Simulation summary

According to GGA-PBEsol, NaCl-type SnS has a speed of sound (longitudinal, polycrystalline) of 4.457 km/s, a transverse wave speed c$_{T}$ in a polycrystalline solid of 2.509 km/s and a Debye temperature from elastic constants of 289.3 K. Experimentally, SnS (Pnma) has a longitudinal speed of sound of 3715 m/s (ultrasonic pulse echo) and a transverse speed of sound of 1701 m/s (ultrasonic pulse echo). Experimentally, SnS (orthorhombic, Pnma) has a Debye temperature of 270 K (80 K).

According to GGA-PBE, a 2D form of ordered GeS$_{0.5}$Se$_{0.5}$ has an E$_{vac}$ − E$_{VBM}$ of 4.7 eV.

According to GLLB-SC, a sheet of HfZrSeS3O2 (-1% biaxial strain in its plane) has a calculated bandgap energy of 2.2 eV.

According to LDA, tetragonal Ni (I4/mmm, No. 139) (remark: doubtful) has a N(E) within ~0.4 eV of E$_{F}$ of 2.191 states/eV per atom.

At the GGA-PBEsol level, wurtzite BeS (P63mc) shows a mean atomic volume of 14 Å^3/atom.

At the PBE+D3(BJ) level, monoclinic AlCl3 (C2/m, #12) ((001) plane strained biaxially by +2.4%) (remark: without LO-TO splitting) shows a highest phonon wavenumber at q = 0 (without LO–TO splitting) of 425 cm^-1.

According to rVV10, tetragonal Zn$_{2}$PtPd (P4/mmm, No. 123) has a N(E) within ~0.2 eV of E$_{F}$ of 0.322 states/eV per atom and an average Fermi velocity of 7.827 10⁵ m/s.

At the WC level, rutile WO$_{2}$ (P4$_{2}$/mnm, No. 136) shows a N(E) within ~0.2 eV of E$_{F}$ of 0.298 states/eV per atom.

According to GGA-PBEsol, tetragonal IrRuO$_{4}$ (P$\bar{4}$2$_{1}$m, No. 113) ((110)-plane biaxial strain: -3%) has a mean atomic volume of 10 Å^3/atom.

According to WC, hexagonal Ti$_{2}$NCl (P$\bar{6}$m2, No. 187) has a N(E) within ~0.2 eV of E$_{F}$ of 0.504 states/eV per atom and an average Fermi velocity of 2.638 10⁵ m/s.

According to BLYP, tetragonal ZnCoTe$_{2}$ (P$\bar{4}$m2, No. 115) ((001)-plane biaxial strain: +1.5%) has a net magnetization of 0.0 Bohr magnetons per atom.

According to GGA-PBE, tetragonal V$_{2}$ZnO$_{4}$ (-1.2% [110] uniaxial strain) has an average transverse strain of 0.444 %.

According to SevenNet-l3i5 (machine-learned potential), trigonal CuAu$_{2}$ (P$\bar{3}$m1, No. 164) ((0001)-plane biaxial strain: +1.5%) has a mean atomic volume of 17 Å^3/atom.

At the GGA-PBEsol level, zincblende ZnS (remark: without LO-TO splitting) shows a highest phonon wavenumber at q = 0 (without LO–TO splitting) of 277 cm^-1. As measured, it has a highest zone-centre phonon of 277 cm⁻¹ (Raman scattering at room temperature).

According to r²SCAN, monoclinic FeRuAl$_{2}$O$_{6}$ (C2/m, No. 12) has a mean atomic volume of 12 Å^3/atom.

According to LDA, cubic CsCl (Pm$\bar{3}$m, No. 221) (biaxially strained by -4.5% in the (110) plane, cell otherwise fixed) (remark: without LO-TO splitting) has a highest phonon wavenumber at q = 0 (without LO–TO splitting) of 161 cm^-1. When CsCl (Pm-3m) is measured, the highest zone-centre phonon is 101 cm⁻¹ (film, far-infrared transmission).

According to GGA-PBEsol, OsRu3Sb8 (C2/m) (remark: without LO-TO splitting) has a highest phonon wavenumber at q = 0 (without LO–TO splitting) of 245 cm^-1.

According to LDA, tetragonal VScCa$_{2}$O$_{6}$ (I4/m, No. 87) (biaxially strained by +2% in the (001) plane, cell otherwise fixed) has a calculated bandgap energy of 1.6 eV.

At the SevenNet-l3i5 (machine-learned potential) level, AlMoCo6 (P-6m2) shows a softest optical mode frequency at q = 0 (negative if unstable) of 65.16 cm^-1.

According to MACE-MPA-0 (machine-learned potential), trigonal GeSi$_{4}$C (P3m1, No. 156) has a ΔH$_{f}$ of 0.3 eV atom⁻¹.

At the GGA-PBE level, rhombohedral Al$_{2}$NP (R3m, No. 160) shows a ΔH$_{f}$ of -0.7 eV atom⁻¹.

According to rev-vdW-DF2, delta-GaSe (P6$_{3}$mc, No. 186) (+1% strain along [11$\bar{2}$0], no Poisson relaxation) has a m$_{h}$* (harmonic average over directions) of 0.177 m_0, an E(ε) − E(0) of 0.567 meV/atom and a uniaxial stress (tension positive) of 0.874 GPa. When GaSe (P63mc) is measured, the hole mass is 1.33 m_e (film, 2 layers, in the basal plane, room-temperature ARPES).

According to SevenNet-l3i5 (machine-learned potential), Sc2InGaO6 (P-3m1) has a G$_{H}$ of 42.26 GPa, an aggregate Young's modulus Y (VRH) of 116.1 GPa, an elastic tensor component C$_{11}$ of 223.7 GPa, an elastic tensor component C$_{12}$ of 181.2 GPa, an elastic tensor component C$_{13}$ of 82.56 GPa and an elastic tensor component C$_{33}$ of 247.5 GPa.

At the PET-OMat-S (machine-learned potential) level, rhombohedral PbGeSTe (R3m, No. 160) shows a softest optical mode frequency at q = 0 (negative if unstable) of 44.87 cm^-1.